Within r2SCAN+rVV10, HgCdMgS$_3$ (C222$_1$, #20) is found to have a hole effective mass (harmonic mean over directions) of 0.431 m₀.
Mo3Co2Cu3 (R32) was studied in r²SCAN (remark: doubtful: a missing or small moment may come from starting with too little spin, or none), where its electronic DOS in a window of about ±0.2 eV centered on the Fermi energy equals 0.955 states/eV per atom.
In2GaAlSb4 (Amm2) was studied in GGA-PBEsol, where its G$_H$ equals 22.98 GPa, its Young's modulus (Voigt–Reuss–Hill average) equals 59.15 GPa, its Poisson's ratio from the Hill-averaged bulk and shear moduli equals 0.287, its empirical Vickers hardness estimate equals 3.470 GPa, its longitudinal wave velocity of the polycrystalline aggregate equals 3.804 km s⁻¹ and its transverse acoustic velocity v$_T$ in polycrystalline form equals 2.078 km s⁻¹.
Hg$_2$Cd$_3$Te$_5$ (Imm2, #44) was studied in r²SCAN, where its transverse acoustic velocity v$_T$ in polycrystalline form equals 1.472 km s⁻¹ and its Debye characteristic temperature from elastic data equals 149.9 K.
Within HSEsol, GeC (P6$_3$/mmc, #194) is found to have a calculated band-gap energy of 1.00 eV.
RhSrBaH$_5$ (Imm2, #44) was studied in GGA-PBEsol, where its formation energy equals -0.59 eV atom⁻¹.
CrTi$_4$N$_4$ (I4/m, #87) ((001) in-plane biaxial strain of +3.6%, no out-of-plane cell relaxation) was studied in HISS, where its magnetic moment per atom equals 0.29 μ_B/atom.
Within r²SCAN, CuPdCr$_2$ (P4/mmm, #123) is found to have an electronic DOS in a window of about ±0.4 eV centered on the Fermi energy of 0.850 states/eV per atom and a maximum site-projected spin moment of 3.426 μB.
Measurements on C2H5NO2 (P31) find an optical gap of 4.86 eV (UV-vis transmission). gamma-glycine (C$_2$H$_5$NO$_2$) was studied in HSE06+D3, where its calculated lowest direct band-gap energy E$_{dir}$ equals 6.989 eV.
Within HSE06+D3(BJ), C$_5$H$_7$N$_{11}$O$_6$ (P$\bar{1}$, #2) (at 1 GPa) (remark: doubtful: the cell isn't fully relaxed) is found to have a calculated band-gap energy of 3.11 eV.
Ni$_4$Ti$_2$HfSb$_4$ (Ama2, #40) (at the lattice parameters of HfTi$_2$Pt$_4$Sb$_4$) was studied in HSE, where its mean nearest-neighbour distance equals 2.605 Å and its mean Ni-site bond distance (CN = 7) equals 2.662 Å.
Cd3Hg2ZnSe6 (P3m1) was studied in DFT-LDA, where its mean atomic volume equals 26.9 Å³ per atom.
Within MACE-MPA-0 (machine-learned potential), Zn$_4$PbS$_3$Te$_2$ (I4/mmm, #139) is found to have a formation energy of -0.30 eV atom⁻¹.
Within OFR2, W$_4$BC (P2/c, #13) (+1.5% isotropic strain within the (100) plane) is found to have an electronic DOS in a window of about ±0.4 eV centered on the Fermi energy of 0.444 states/eV per atom.
Within optB88-vdW, HfTe2 (P-3m1) (remark: without LO-TO splitting) is found to have a maximum zone-center phonon frequency (no LO-TO splitting) of 177 cm-1.
AgHg2InSe4 (C2) was studied in GAM, where its mean atomic volume equals 31.9 Å³ per atom.
Bi$_3$SbSe$_2$Te$_4$ (Pm, #6) was studied in HSE06+D3, where its calculated band-gap energy equals 0.57 eV.
NiAs-type SnAu was studied in MVS, where its electronic DOS in a window of about ±0.2 eV centered on the Fermi energy equals 0.321 states/eV per atom and its mean magnitude of the group velocity on the Fermi surface equals 12.20 10⁵ m/s.
Within r²SCAN, Hf3PbO (Cmcm) (-2% biaxial strain in the (010) plane) is found to have a longest Hf–neighbour distance in the first coordination sphere of 2.357 Å and a strain along the (010) plane normal of 2.255 %.
Within GW (G0W0@HSE06), InSb3S2Te4 (Pm) (+1% biaxial strain in the (001) plane) is found to have a calculated lowest direct band-gap energy E$_{dir}$ of 1.094 eV.
SnMg$_4$Se$_2$Te$_3$ (R3m, #160) was studied in PET-OMAD-S (machine-learned potential), where its B$_0$ equals 52 GPa.
Within r2SCAN+rVV10, ZrTe$_3$ (P2$_1$/m, #11) is found to have an electronic DOS in a window of about ±0.2 eV centered on the Fermi energy of 0.303 states/eV per atom.
CuSrSi (P6$_3$/mmc, #194) was studied in DFT-LDA, where its electronic DOS in a window of about ±0.2 eV centered on the Fermi energy equals 0.691 states/eV per atom.
Within r²SCAN, Nb3CoBi (P21/m) is found to have an average distance from the Nb site to its first coordination shell of 2.819 Å.
Within r²SCAN, SnGe$_5$N$_8$ (F$\bar{4}$3m, #216) is found to have a hole effective mass (harmonic mean over directions) of 0.934 m₀, a G$_H$ of 148.4 GPa, a Young's modulus (Voigt–Reuss–Hill average) of 366.8 GPa, a C$_{11}$ of 349.2 GPa and a C$_{12}$ of 172.9 GPa.
Within HSE, wolframite-type GaTaO4 (P2/c) (-1% biaxial strain in the (010) plane) is found to have a m$_e$* of 0.86 m₀.
Within PET-OMAD-S (machine-learned potential), Ta$_2$Y$_3$N$_5$O$_2$ (I4/mmm, #139) (at 15 GPa) is found to have a mean atomic volume of 12.3 Å³ per atom.
TiLi$_2$Cl$_6$ (P$\bar{3}$1m, #162) was studied in PET-OMAD-S+D3(BJ) (machine-learned potential), where its formation energy equals -1.80 eV atom⁻¹.
Within BEEF-vdW, Ga$_2$Mg$_2$S$_5$ (P$\bar{3}$m1, #164) (-2% isotropic strain within the (0001) plane) is found to have a mean atomic volume of 20.5 Å³ per atom.
Within PET-OMat-S (machine-learned potential), TaZrSc$_2$N$_4$ (P2/m, #10) (+0.75% uniaxial strain parallel to [001]) is found to have a mean atomic volume of 11.4 Å³ per atom.
BiY$_2$C$_2$ (I4/mmm, #139) was studied in rMS-RPBEl, where its electronic DOS in a window of about ±0.2 eV centered on the Fermi energy equals 0.299 states/eV per atom.
In experiments on KCN (NaCl type, Fm-3m), the Debye temperature is 123 K (from elastic constants). KCN (Pmmn) was studied in HSE, where its Debye characteristic temperature from elastic data equals 229.7 K.